According to r²SCAN, tetragonal Ag2CdGeO4 (I-4, no. 82) has a states at the Fermi level of 0.018 per eV per atom.
At the r²SCAN level, monoclinic Cs4RbAu2H (C2/m, no. 12) shows a resistivity times mean free path along worst axis of 86.8 ×10⁻¹⁶ Ω m².
According to r2SCAN+rVV10, orthorhombic Ba2LaPt (Amm2, no. 38) has a magnetic moment of 0.04 μB/atom.
At the r²SCAN level, YFe2Si2 (I4/mmm) shows a plasma frequency of 3.93 eV, a rms Fermi velocity of 5.98 ×10⁵ m/s, a resistivity times mean free path of 22.0 ×10⁻¹⁶ Ω m², a lowest plasma frequency of 3.41 eV, a highest plasma frequency of 4.81 eV and a resistivity times mean free path along best axis of 16.5 ×10⁻¹⁶ Ω m².
According to r2SCAN+U, monoclinic MnAuO3 (P21/m, no. 11) has a bulk over shear modulus of 2.06, a longitudinal sound speed of 4.31 km/s, a transverse sound speed of 2.34 km/s, a mean sound speed of 2.61 km/s, a Debye temperature of 330 K and a minimum lattice thermal conductivity of 0.90 W/(m K).
According to r2SCAN+rVV10, monoclinic Cs2Br5Cl12 (C2/m, no. 12) has a volume of 31.4 Å³/atom.
According to r2SCAN+rVV10, antimony-121 Mössbauer spectra of orthorhombic SbCl3F6 (Cmce, no. 64) has an isomer shift against InSb (Sb) of 9.91 mm/s, a quadrupole coupling (Sb) of -1.50 mm/s, a field gradient Vzz (Sb) of 3.42 ×10²¹ V/m² and a field gradient's asymmetry (Sb) of 0.12.
At the r²SCAN level, orthorhombic ErPd2Ge (Pnma, no. 62) shows an interband ε2 (0.5 eV) of 45, an interband ε2 (0.75 eV) of 37, an interband ε2 (1 eV) of 27, an interband ε2 (1.25 eV) of 26, an interband ε2 (1.5 eV) of 25 and an interband ε2 (2 eV) of 24.
At the r2SCAN+U+rVV10 level, monoclinic Rb3TiBr6 (P21/c, no. 14) shows an electron mass (at 2° from the normal to the ab plane) of 19 m_e and an electron mass (along b) of 35 m_e.
At the r²SCAN level, orthorhombic Ta6VRu5 (Cmmm, no. 65) shows an elastic constant (C11) of 370 GPa, an elastic constant (C12) of 196 GPa, an elastic constant (C13) of 221 GPa, an elastic constant (C22) of 370 GPa, an elastic constant (C23) of 221 GPa and an elastic constant (C33) of 324 GPa.
According to HSE, Th3VN6 (Cmc21) has a computed band gap of 0.00 eV.
According to r²SCAN, Sc4P3S (Cmmm) has a field gradient Vzz (S) of -0.45 ×10²¹ V/m², a field gradient's asymmetry (S) of 0.91, a quadrupole coupling size (S) of 0.763 MHz and a highest NQR line (S) of 0.431 MHz.
At the r²SCAN level, Ba8Mg2Au (C2/m) shows a plasma frequency of 1.41 eV, a rms Fermi velocity of 2.15 ×10⁵ m/s, a resistivity times mean free path of 57.4 ×10⁻¹⁶ Ω m², a lowest plasma frequency of 1.25 eV, a highest plasma frequency of 1.48 eV and a resistivity times mean free path along best axis of 51.0 ×10⁻¹⁶ Ω m².
At the r²SCAN level, orthorhombic Y3MgCu3 (Cmcm, no. 63) shows a reflectance (450 nm) of 46 %, a reflectance (550 nm) of 66 %, a reflectance (633 nm) of 71 % and a reflectance (650 nm) of 72 %.
At the r2SCAN+rVV10 level, monoclinic TaSbSe4 (C2/m, no. 12) shows a nearest neighbours (Ta–Se) of 2.56 Å and a nearest neighbours (Sb–Se) of 2.78 Å.
According to r²SCAN, La6AgGa5 (Immm) has a formation energy of -0.56 eV/atom.
At the r²SCAN level, LaMoN2 (P4/mmm) shows a formation energy of -1.17 eV/atom.
According to r2SCAN+rVV10, orthorhombic K2CdPo2 (Ibam, no. 72) has an electrons per atom (filled shells, K 3p) of 6.0, a band centre from the valence band top (filled shells, K 3p) of -13.97 eV, an electrons per atom (filled shells, Cd 4d) of 10, a band centre from the valence band top (filled shells, Cd 4d) of -8.29 eV, an electrons per atom (filled shells, Po 6p) of 5.2 and a band centre from the valence band top (filled shells, Po 6p) of -1.10 eV.
At the r2SCAN + SOC level, monoclinic C16H16N2O2Pd (P21/c, no. 14) shows a valence spin splitting of 0.00 meV, a valence spin splitting coefficient α of 0.00 eV Å, a conduction spin splitting of 0.00 meV and a conduction spin splitting coefficient α of 0.00 eV Å.
When CrBr3 (R-3) is measured, the ordered moment is 2.83 μB (rhombohedral BiI3 type, for Cr, polarized neutron diffraction). At the r2SCAN+U+rVV10 level, rhombohedral CrBr3 shows a site moments (Cr) of 2.91 μB and a site moments (Br) of -0.06 μB.
At the r2SCAN+U level, triclinic Li6CuB4O10 (P-1, no. 2) shows an other spins edge below the valence band top of 0.52 eV and an other spins edge above the conduction band bottom of 2.35 eV.
At the r2SCAN+rVV10 level, rhombohedral FrKI2 (R-3m, no. 166) shows a field gradient Vzz (Fr) of -9.82 ×10²¹ V/m², a field gradient's asymmetry (Fr) of 0.00, a field gradient Vzz (K) of 0.44 ×10²¹ V/m², a field gradient's asymmetry (K) of 0.00, a quadrupole coupling size (K) of 0.635 MHz and a highest NQR line (K) of 0.318 MHz.
At the r²SCAN level, NdMn2Ge2 (I4/mmm) shows a bulk modulus of 83 GPa.
According to r2SCAN+rVV10, Np(BH4)4 (P42/nmc) has a volume of 9.9 Å³/atom.